{"compound": "LiAg3O2", "space_group": "Ibam", "system": "Zn substituting for Li, 1 in 4", "method": "GGA-PBEsol", "calculated maximum gap around the Fermi energy [eV]": 0.368, "calculated energy of the lowest unoccupied state relative to the highest occupied state [eV]": 0.000}
{"compound": "baddeleyite-type TiO₂", "system": "(001)-oriented surface, 5.0 Å thick layer", "method": "GGA-PBE", "remark": "doubtful: the cells may differ in a second way, such as a distortion that only some of them made, so their differences needn't come from the stated change", "surface formation energy [J m⁻²]": 0.50, "experiment": "TiO2 (rutile, P42/mnm): mean surface energy = 2.2 J/m² (anhydrous surface)"}
{"compound": "HfPdAl", "space_group": "F4̄3m", "system": "(110)-oriented surface, 6.5 Å thick layer", "method": "LDA", "density of electronic states g(E) within roughly 0.2 eV on either side of the Fermi level [states/eV per atom]": 1.082}
{"compound": "GaAlBi₂", "space_group": "P3m1", "system": "(112̄0)-oriented surface, 4.5 Å thick layer", "method": "RPBE", "remark": "doubtful: it includes the strain energy of another functional's geometry", "surface formation energy [J m⁻²]": 0.18}
{"compound": "Se", "space_group": "P3₁21", "method": "PET-OMat-S+D3(BJ) (machine-learned potential)", "atomic volume [Å^3/atom]": 25.3, "experiment": "volume = 27.10 Å³/atom (diffraction)"}
{"compound": "chalcopyrite CuInS₂", "method": "GGA-PBE", "lattice parameter along the a axis [Å]": 5.575, "c-axis length [Å]": 11.21, "experiment": "a = 5.52 Å (chalcopyrite, 300 K)"}
{"compound": "Cu₂TlTe₂", "space_group": "I4/mmm", "method": "GGA-PBEsol", "lattice parameter along the a axis [Å]": 3.915, "c-axis length [Å]": 15.33, "crystal density [g/cc]": 8.292, "mean nearest-neighbour (NN) spacing [Å]": 2.776, "minimum distance between any two atoms [Å]": 2.598, "experiment": "c = 15.21 Å (single crystal, single-crystal X-ray diffraction)"}
{"compound": "Zr₂Nb₃C₂N₃", "space_group": "Cm", "method": "GGA-PBEsol", "density of electronic states g(E) within roughly 0.4 eV on either side of the Fermi level [states/eV per atom]": 0.335}
{"compound": "polar orthorhombic ZrO₂", "system": "(100)-oriented surface, 8.0 Å thick layer", "method": "GGA-PBE", "mean nearest-neighbour (NN) spacing [Å]": 2.017, "geometric slab thickness excluding atomic radii [Å]": 7.388, "minimum distance between any two atoms [Å]": 1.988}
{"compound": "t-HfO₂", "method": "HSE06", "calculated VBM–CBM gap [eV]": 6.33, "experiment": "HfO2 (phase not stated): band gap = 5.5 eV (bulk)"}
{"compound": "Hf₂Ti₂AlN₃", "space_group": "P6₃/mmc", "system": "zirconium substituting for hafnium, dopant: Zr, 8.33%", "method": "r²SCAN", "lattice parameter along the a axis [Å]": 3.104, "c-axis length [Å]": 23.98, "average distance from the dopant site to its 6 nearest neighbors [Å]": 2.266, "relative variation of the volume per atom [%]": 0.213}
{"compound": "GaAl₂PAs₂", "space_group": "P3m1", "system": "(112̄0)-oriented surface, 5.9 Å thick layer", "method": "LDA", "ionization potential (IP) [eV]": 5.46}
{"compound": "Ge₃N₄", "space_group": "I4̄3d", "system": "carbon substituting for nitrogen, 1 out of 16", "method": "GGA-PBE", "total magnetic moment per cell [μB]": 0.999, "maximum atom-resolved spin moment [μB]": 0.368}
{"compound": "CrTaC₂", "space_group": "P6̄", "method": "revPBE", "E_form [eV per atom]": 0.09}
{"compound": "molybdenite (MoS₂)", "space_group": "P6₃/mmc", "system": "indium substituting for molybdenum, doped at 1 in 8, biaxially strained by +1% in the (0001) plane", "method": "PBE+D3(BJ)", "lattice parameter along the a axis [Å]": 3.179, "c-axis length [Å]": 11.99, "average distance from the dopant site to its 6 nearest neighbors [Å]": 2.535, "relative variation of the volume per atom [%]": -0.327}
{"compound": "Ga2O3", "system": "(100) film, about 12 Å thick", "method": "RPBE", "EA [eV]": 4.76}